DFT results

When rhombohedral FeBiO3 is calculated with DFT (LDA), the volume is 11.6 Å³/atom. When FeBiO3 (R3c) is measured, the volume is 12.40 Å³/atom (10 K, diffraction).
We ran rev-vdW-DF2 on V2NaO4 in C2/c and found that its longitudinal speed of sound is 6.22 km/s, its transverse speed of sound is 3.29 km/s and its Debye temperature is 459 K.
When tetragonal BiOBr in P4/nmm is calculated with vdW-DF2, the volume is 23.8 Å³/atom. When it is measured, the volume is 20.64 Å³/atom (diffraction).
We ran LAK on NaCl-type GdAs (remark: in its own antiferromagnetic order) and found that its net magnetic moment is 0.00 μB/atom.
When ZnIn2Te4 in I-4 is calculated with SCAN, the volume is 34.0 Å³/atom.
We ran DFT-PBE on α-Sn in Fd-3m (remark: the same as without the splitting, since it has no polar mode) and found that its highest phonon at Γ with LO-TO splitting is 172 cm⁻¹. As measured, Sn (Fd-3m) has a zone-centre LO phonon of 200 cm⁻¹ (298 K, semiconducting form).
When K2Au2SnS4 in P-1 is calculated with MS2, the volume is 27.5 Å³/atom. Measurements on it find a volume of 26.85 Å³/atom (diffraction).
When demicheleite-(Br) (BiSBr) is calculated with r2SCANh, the lattice constant a is 8.345 Å, the lattice constant b is 4.074 Å and the lattice constant c is 10.157 Å. When it is measured, a = 8.02, b = 4.01, c = 9.7 Å (diffraction, on the paper's own axes).
We ran r2SCAN+rVV10 with independent particles and HSE06's gap on InI in Cmcm (structure relaxed with r2SCAN+rVV10) and found that its electronic permittivity is 8.94. As measured, InI (Cmcm) has an electronic permittivity of 7.7.
We ran vdW-DF-cx on CdSiP2 chalcopyrite and found that its volume is 21.1 Å³/atom.
When LaSbS2Br2 in P21/c is calculated with r2SCAN+D4, the lattice constant a is 8.798 Å, the lattice constant b is 9.263 Å, the lattice constant c is 17.398 Å and the cell angle β is 104.30 degrees.
When Bi2Fe4O9 in Pbam is calculated with DFT-PBEsol, the formation energy is -1.25 eV/atom.
We ran DFT-PBEsol on MnP-type PdGe in Pnma and found that its volume is 15.8 Å³/atom. Measurements on it find a volume of 15.75 Å³/atom (diffraction).
When Pd3P2S8 in P-3m1 is calculated with OFR2, the lattice constant a is 6.902 Å and the lattice constant c is 7.286 Å. Measurements on Pd3P2S8 (P-3m1) find a = 6.836, c = 7.239 Å (trigonal, single crystal).
When SnAg8Se6 in Pmn21 is calculated with r2SCAN0 (remark: it relaxed far from the starting structure), the lattice constant a is 8.004 Å, the lattice constant b is 7.869 Å and the lattice constant c is 11.098 Å. Measurements on SnAg8Se6 (Pmn21) find a = 11.07 Å (β', 298 K, on the paper's own axes).
We ran rVV10 on Pb7O4(BO3)Br3 in C2/c and found that its lattice constant a is 16.407 Å, its lattice constant b is 9.070 Å, its lattice constant c is 21.532 Å and its cell angle β is 96.85 degrees.
We ran DFT (LDA) on geikielite (TiMgO3) (remark: the highest polar mode's) and found that its TO phonon at Γ is 714 cm⁻¹.
We ran revPBE+D3 on YbNaS2 in R-3m and found that its lattice constant a is 3.889 Å and its lattice constant c is 19.277 Å. Experiment gives YbNaS2 (R-3m) a = 3.901, c = 19.736 Å (diffraction).
We ran DFT (LDA) on FeNaO2 in Pna21 and found that its calculated band gap is 1.21 eV.
We ran DFT-PBE on ScNi2 in Fd-3m and found that its lattice constant a is 6.915 Å. In the lab, it shows a = 6.906 Å (diffraction).
When natrotantite (Ta4Na2O11) is calculated with optB88-vdW, the lattice constant a is 6.244 Å and the lattice constant c is 36.891 Å. Experiment gives it a = 6.209, c = 36.619 Å (diffraction).
When tetragonal Mo5Si3 in I4/mcm is calculated with RPBE, the formation energy is -0.38 eV/atom. In experiments on it, the formation enthalpy is -285 kJ/mol, or -0.369 eV/atom (298 K).
We ran PBE0 on ZnBaOS in Cmcm (r2SCAN-optimized structure) and found that its calculated band gap is 4.12 eV. As measured, it has a band gap of 3.9 eV (powder, diffuse reflectance).
When La3LuSe6 in Pnnm is calculated with SCAN, the formation energy is -2.25 eV/atom.
We ran SCAN on Sn2ZnK2Se6 in P4/ncc and found that its volume is 30.3 Å³/atom. As measured, Sn2ZnK2Se6 (P4/ncc) has a volume of 29.55 Å³/atom (293 K, diffraction).
When Nd3Ni13B2 in P6/mmm is calculated with RPBE (remark: in its own antiferromagnetic order; 4f moments left out), the net magnetic moment is 0.00 μB/atom. As measured, Nd3Ni13B2 (phase not stated) has a saturation moment per atom of 0.381 μB (4.2 K, at 9 T).
When Nb3KO8 in Cmcm is calculated with DFT (LDA) (remark: the highest of several in any direction), the LO phonon at Γ is 1000 cm⁻¹.
We ran revPBE+D3 on CuH in P63mc and found that its bulk modulus is 134 GPa. As measured, it has a bulk modulus of 72 GPa (wurtzite, powder, equation of state from earlier experiment).
We ran vdW-DF3-opt2 on perovskite KCoF3 in Pm-3m and found that its volume is 13.3 Å³/atom. As measured, KCoF3 (Pm-3m) has a volume of 13.49 Å³/atom (diffraction).
When CdCl2 in R-3m is calculated with MS2 (remark: without LO-TO splitting), the highest zone-center phonon frequency is 220 cm-1.
When ZrSi2 in Cmcm is calculated with DFT-r2SCAN, the formation energy is -0.66 eV/atom. When it is measured, the formation enthalpy is -162 kJ/mol.
We ran DFT (LDA) on 1T-VSe2 and found that its lattice constant a is 3.253 Å and its lattice constant c is 5.937 Å. Experiment gives it a = 3.354, c = 6.097 Å (1T, single crystal, 300 K, synchrotron X-ray diffraction).